Simulation summary

[r2SCAN+rVV10] apatite-type strontium chlorophosphate: E_f = -3.23 eV atom⁻¹
[r2SCAN+rVV10] Cd5Cl10Se4Zr2 (space group #3): electron effective mass m* = 0.28 m0
[r2SCAN+rVV10] ordered TlI0.5Br0.5 (space group #194): volume = 39.0 A^3/atom
[r²SCAN] Ba3Ti2O7 (space group I4/mmm): E_f = -3.33 eV atom⁻¹
[perturbation theory for the dielectric response (r2SCAN)] CsH (cesium hydride) (space group #221): ε∞ (polaron model input) = 3.44
[r²SCAN] CrMgN2 (space group #166): crystallographic density Dx = 4.71 g cm⁻³, signed distance to the hull of all other phases (positive above) = 35 meV atom⁻¹, E_coh = 4.53 eV atom⁻¹, D(EF) = 0.69 per eV per atom
[r²SCAN] Cs6PtTe2 (space group #189): high-frequency dielectric constant ε∞ = 4.37
[r²SCAN] Ag2HgS4Sn (space group #121): signed distance to the hull of all other phases (positive above) = -3 meV atom⁻¹
[r2SCAN+rVV10, for the best-conducting or the mean polarisation] NbTc3Zr2 (space group #164): lowest plasmon energy (best-conducting or mean polarization) = 12.05 eV
[r²SCAN] Ca2Cu2I (space group #166): crystallographic density Dx = 4.30 g cm⁻³, signed distance to the hull of all other phases (positive above) = -8 meV atom⁻¹, E_coh = 3.29 eV atom⁻¹, D(EF) = 0.41 per eV per atom
[a learned potential, Reuss's bound at 300 K, on a structure that the potential relaxed and DFT didn't] PdSnY (space group #216): bulk modulus in the Reuss approximation at 300 K computed with a machine-learned force field = 89.6 GPa
[r²SCAN] Ba2HgSn (space group #225): net magnetization = 0.00 μB/atom
[r²SCAN] Th5Sn3 (space group P63/mcm): crystallographic density Dx = 10.06 g cm⁻³, signed distance to the hull of all other phases (positive above) = 10 meV atom⁻¹, E_coh = 5.49 eV atom⁻¹, D(EF) = 0.55 per eV per atom
[r²SCAN] Cl6Li3Tl (space group #12) (remark: without LO-TO splitting): highest-frequency Γ mode without LO–TO splitting = 325 1/cm
[anisotropic Eliashberg theory in PBEsol] Ga2La2Te (space group #194): Tc obtained by solving the anisotropic Eliashberg equations = 0.0 K
[r²SCAN] Heusler AlCu2Sc: crystallographic density Dx = 5.66 g cm⁻³, signed distance to the hull of all other phases (positive above) = -17 meV atom⁻¹, E_coh = 4.29 eV atom⁻¹, D(EF) = 0.37 per eV per atom
[r²SCAN] Be2SiS4 (space group I-42m): E_f = -0.98 eV atom⁻¹
[r²SCAN] BiGaO3 (space group Pcca): crystallographic density Dx = 7.80 g cm⁻³, signed distance to the hull of all other phases (positive above) = 16 meV atom⁻¹, E_coh = 4.41 eV atom⁻¹
[r2SCAN+rVV10] As2BaCuZn (space group #119): crystallographic density Dx = 6.44 g cm⁻³, signed distance to the hull of all other phases (positive above) = 41 meV atom⁻¹, E_coh = 3.53 eV atom⁻¹, D(EF) = 0.38 per eV per atom
[r²SCAN] ordered K2.5Li2.5Sb (space group #164): E_f = -0.44 eV atom⁻¹
[r²SCAN] ThGeO4 (space group I41/amd): κL along the highest-κ direction at 600 K (r2SCAN, BTE) = 5.98 W/m-K, phonon mean free path at 50% cumulative lattice thermal conductivity at 600 K (BTE, r2SCAN) = 25.0 nm, average LTC at 600 K excluding isotope scattering, from r2SCAN Boltzmann transport calculations = 5.49 W/m-K, r2SCAN BTE 4ph share of heat-carrying phonon scattering at T = 600 K = 8 %
[GGA-PBE] AlSi2Tc2 (space group #139), compare: mixture: PBE band gap = 0.00 eV
[r²SCAN] Li3SbS4 (lithium thioantimonate) (space group #31): static k value = 6.4
[a learned potential, harmonic, on a structure that the potential relaxed and DFT didn't] NaAlF4 (sodium tetrafluoroaluminate) (space group #62): MLIP-predicted lowest ω_opt(Γ) (< 0 if imaginary) = 62 1/cm, highest Γ-point phonon frequency without LO-TO splitting (machine-learning potential) = 740 1/cm, MLIP-predicted frequency of the softest cell-doubling mode (negative for an unstable mode) = 29 1/cm, imaginary soft-mode frequency from an ML potential (most negative value, 0 if none) = 0 1/cm, maximum phonon frequency (machine-learning potential) = 783 1/cm, average phonon frequency from a machine-learning interatomic potential = 334 1/cm
[PET-OMAD, Reuss's bound at 300 K, on a structure that the potential relaxed and DFT didn't] Co6Ge6MgY4 (space group #229): bulk modulus in the Reuss approximation at 300 K computed with a machine-learned force field = 113.2 GPa
[r2SCAN+rVV10] Ca3Mg (space group Pm-3m): K0 = 21 GPa, shear elastic modulus = 10 GPa, Young's modulus of elasticity = 26 GPa
[r²SCAN] Cs4Mo3O20W3 (space group #5): volume = 19.6 A^3/atom
[r2SCAN+rVV10] AsSbTh (space group #139): E_f = -1.14 eV atom⁻¹
[HSE] PtSe4Zr (space group #13): computed minimum direct band gap = 1.29 eV
[r2SCAN+rVV10] 1T-CCl2Sc2: electron effective mass m* = 0.62 m0
[r²SCAN] CaF6Rb2Sn (space group #225): crystallographic density Dx = 3.86 g cm⁻³, signed distance to the hull of all other phases (positive above) = 92 meV atom⁻¹, E_coh = 4.33 eV atom⁻¹
[r²SCAN] InTh (space group #62): volume = 30.4 A^3/atom [experiment: InTh (Pbcm): volume = 29.22 Å³/atom (diffraction)]